Calculated properties

CaRuO$_4$ [#141], -2% biaxial strain in the (001) plane | HSE06 | net spin moment 0.0 Bohr magnetons per atom
B2 MnPd, -2% biaxial strain in the (111) plane | HSE06 (remark: not the ground state) | net spin moment 2.4 Bohr magnetons per atom
Co$_3$Mn$_2$Pd$_2$Ni [#115] | v2-sregTM | net spin moment 1.7 Bohr magnetons per atom
PuIr3B2 [P6/mmm] | r2SCAN | net spin moment 0.9 Bohr magnetons per atom
TiNiCo$_2$ [#123] | rMS-RPBEl | net spin moment 0.5 Bohr magnetons per atom
LiMnC$_2$O$_6$ [#148] | PBEsol | net spin moment 0.4 Bohr magnetons per atom
CaFeOTe [P21/m], +2% biaxial strain in the (001) plane | HSE06 | net spin moment 0.0 Bohr magnetons per atom
PtCuF6 [R-3], at 4 GPa | vdW-DF-C09 (remark: doubtful: the cells may be in different spin or electronic states, so their differences needn't come from the stated change) | net spin moment 0.1 Bohr magnetons per atom
TiCo$_5$ [#216], +0.75% biaxial strain in the (001) plane | r2SCAN (remark: doubtful) | net spin moment 1.3 Bohr magnetons per atom
HfVSn2S8 [P3m1], +1% biaxial strain in the (0001) plane, other dimensions held | MVS | net spin moment 0.1 Bohr magnetons per atom
Nb$_2$RuIrO$_8$ [#44], +1% biaxial strain in the (001) plane | LDA | net spin moment 0.0 Bohr magnetons per atom
NpCo$_2$Si$_2$ [#139] | HSE06 (remark: not the ground state) | net spin moment 0.7 Bohr magnetons per atom
Hf2CrNi [P4/mmm] | r2SCAN+SOC | net spin moment 0.4 Bohr magnetons per atom
CsRbV$_2$F$_8$ [#129] | PBE+U | net spin moment 0.0 Bohr magnetons per atom
ScInGaTiO6 [R3], on the lattice of ScInGaCrO6 | PBEsol | net spin moment 0.1 Bohr magnetons per atom
VSnO4 [Pmn21] | HSE06 | net spin moment 0.2 Bohr magnetons per atom
Mo$_2$IrO$_6$ [#164], at 2.5 GPa | HSE06 (remark: not the ground state) | net spin moment 0.4 Bohr magnetons per atom
Zr$_5$FeZn$_4$ [#123] | r2SCAN | net spin moment 0.0 Bohr magnetons per atom
C$_4$MnNTe$_5$ [#15] | r2SCAN+D3(BJ) | net spin moment 0.1 Bohr magnetons per atom
UCuAs$_2$ [#129] | LDA+SOC | net spin moment 0.4 Bohr magnetons per atom; vs measured: saturation moment per atom = 0.3175 μB (single crystal, magnetisation)
TiRuNi$_3$Co$_3$ [#38] | OFR2 | net spin moment 0.8 Bohr magnetons per atom
MgNi$_2$O$_3$ [#12] | PBEsol (remark: doubtful: two programs disagree under PBEsol) | net spin moment 0.3 Bohr magnetons per atom
MnGeF$_4$ [#15] | PBEsol+U | net spin moment 0.8 Bohr magnetons per atom
TiIr2Ni [I-4m2], on the lattice of TiCo2Ni | r2SCAN | net spin moment 0.0 Bohr magnetons per atom
CuZrF6 [P-3] | r2SCAN | net spin moment 0.1 Bohr magnetons per atom
Fe$_2$Pt$_3$Co$_7$ [#12] | r2SCAN+rVV10 | net spin moment 1.7 Bohr magnetons per atom
EuIr$_2$Sb$_2$ [#139] | PBEsol | net spin moment 1.4 Bohr magnetons per atom
PtMn$_7$ [#187], on the lattice of PtNi7 | r2SCAN (remark: doubtful) | net spin moment 0.3 Bohr magnetons per atom
VMnFeIn [#216], on the lattice of VMnFeAl | MS-PBEl (remark: doubtful) | net spin moment 0.2 Bohr magnetons per atom
CmPd3 [Pm-3m] | PBEsol | net spin moment 0.0 Bohr magnetons per atom
Co$_3$Au$_3$Sn$_2$ [#6], +2% uniaxial strain along [010], other dimensions held | HSE06 | net spin moment 0.0 Bohr magnetons per atom
Cr3Co4Si [I4/mmm] | PBEsol | net spin moment 1.2 Bohr magnetons per atom